Computed values

GeS₂ (germanium disulfide), two-dimensional structure by DFT-PBEsol => electron affinity 4.12 eV
MgCdTe2 (P3m1), at 4 GPa by DFT-PBEsol => electron effective mass 0.12 m₀
CuGaO₂ (copper gallium oxide) (No. 160) by rev-vdW-DF2 => formation energy from the elements -1.20 eV/atom
4H-silicon carbide, -2.4% equibiaxial strain in (0001) by DFT-PBE => average volume per atom 10.0 Å³ per atom [measured: unstrained SiC (27-layer polytype, R3m): volume 10.34 Å³/atom (diffraction)]
anatase TiO2 (I41/amd), +2% biaxial strain in the (001) plane by PBEsol+D3(BJ) => minimum optical phonon frequency ω_min at the Γ point (imaginary modes negative) 105.3 cm-1, direction-averaged optical dielectric constant 6.727, isotropically averaged refractive index n(λ → ∞) 2.594, double refraction (ne − no) -0.099 [measured: unstrained TiO2 (anatase, I41/amd): electronic permittivity 6.25 (single crystal, from square of refractive index), refractive index 2.52 (mean index), size of the birefringence 0.073 (at 589 nm)]
HfMoCN (No. 156) by PET-OMAD-S (machine-learned potential) => G_Hill 161.5 GPa, VRH-averaged elastic modulus E 405.3 GPa, elastic constant C11 488.8 GPa, elastic constant C12 145.6 GPa, elastic constant C13 145.9 GPa, elastic constant C33 646.9 GPa
NaLiSe (F-43m), -2.25% biaxial strain in the (001) plane by GW (G0W0@PBE) => theoretical band gap Eg 4.17 eV
MgZnO₂ (No. 160), under uniaxial strain of +2.4% in the [112̄0] direction, other dimensions fixed by HSE06@PBE => theoretical minimum direct energy gap 3.229 eV [measured: MgZnO2 (alloy, P63mc): band gap 4.5 eV (film)]
LiLa2RuO6 (P21/c), -0.75% uniaxial strain along [010] by MACE-MPA-0 (machine-learned potential) (remark: not the ground state) => elastic strain energy 0.130 meV/atom, stress along the uniaxial loading direction (positive for tension) -0.460 GPa
zinc-blende aluminum antimonide by GW (G0W0@PBE) => theoretical minimum direct energy gap 2.218 eV [measured: smallest direct gap 2.21 eV (298 K)]
CaCu₂Si₂ (No. 139) by DFT-PBEsol => density of states N(E) averaged over approximately EF ± 0.2 eV 0.302 states/eV per atom, orientationally averaged unscreened plasma frequency 5.923 eV, intraband plasma frequency ωp (E ∥ ab) 5.529 eV, c-axis unscreened plasma energy 6.641 eV, ρ0λ averaged over transport directions 11.95 10⁻¹⁶ Ω m², resistivity–mean free path product in the basal plane 13.69 10⁻¹⁶ Ω m²
MgCdZnO₃ (No. 164), ordered, space group P3̄m1, 33% unlike pairs by DFT-PBEsol => harmonic average of the effective mass of holes over crystal directions 1.154 m₀, G_Hill 66.72 GPa, VRH-averaged elastic modulus E 175.9 GPa, maximum zone-centre vibrational frequency of the computational cell 585.6 cm-1, relative energy vs. P3m1 ordering 0.082 meV/atom
Mg₂SnGeO₆ (No. 146) by SevenNet-0 (machine-learned potential) => average volume per atom 10.9 Å³ per atom
SbFeCTe (No. 31) by DFT (r2SCAN) => density of states N(E) averaged over approximately EF ± 0.2 eV 0.565 states/eV per atom, max. atomic spin moment ms 2.623 μ_B
wurtzite silver iodide by GFN1-xTB (tight binding) => bulk elastic modulus 42 GPa [measured: bulk modulus 23.84 GPa (wurtzite, 298 K, adiabatic, Hill average of measured single-crystal constants, ultrasonic pulse)]
CaHfRu₄Ge₄ (No. 12) by DFT-PBE => a 10.64 Å, b lattice parameter 4.225 Å, cell parameter along the c axis 8.510 Å, density 8.662 g/cm^3, avg. NN distance rNN 2.550 Å, interaxial angle β in the conventional cell 113.7 °
Ge₅SiN₈ (No. 166), uniaxial strain ε = -2.4% along [11̄00] by rSCAN (remark: doubtful) => harmonic average of the effective mass of holes over crystal directions 0.782 m₀
Si₂CGe (No. 25) by DFT-PBE => a 3.455 Å, b lattice parameter 3.582 Å, cell parameter along the c axis 5.113 Å, density 3.696 g/cm^3, avg. NN distance rNN 2.097 Å
Mn₆FePtN₂ (No. 123) by PET-OMat-S (machine-learned potential) => G_Hill 55.82 GPa, VRH-averaged elastic modulus E 140.6 GPa, elastic constant C11 169.1 GPa, elastic constant C12 69.39 GPa, elastic constant C13 44.01 GPa, elastic constant C33 227.1 GPa
Ti₂GeO (No. 65), fixed Ti₂SnO cell by TPSS => density of states N(E) averaged over approximately EF ± 0.2 eV 0.381 states/eV per atom, mean Fermi speed 3.555 10⁵ m/s
Hf₂ZrTiS₈ (No. 111), under an applied pressure of 7.5 GPa by MACE-MPA-0 (machine-learned potential) => average volume per atom 18.9 Å³ per atom
Cs2Cd2Cl3Br3 (P-6m2) by DFT-PBE => elastic constant C11 19.54 GPa, elastic constant C12 7.37 GPa, elastic constant C13 4.66 GPa, elastic constant C33 30.89 GPa, elastic constant C44 -0.98 GPa
Hf₃ZrO₈ (No. 111) by DFT-PBE (remark: doubtful) => harmonic average of the effective mass of holes over crystal directions 1.293 m₀
TiSi₂C₃ (No. 186) by DFT-PBEsol => theoretical band gap Eg 1.09 eV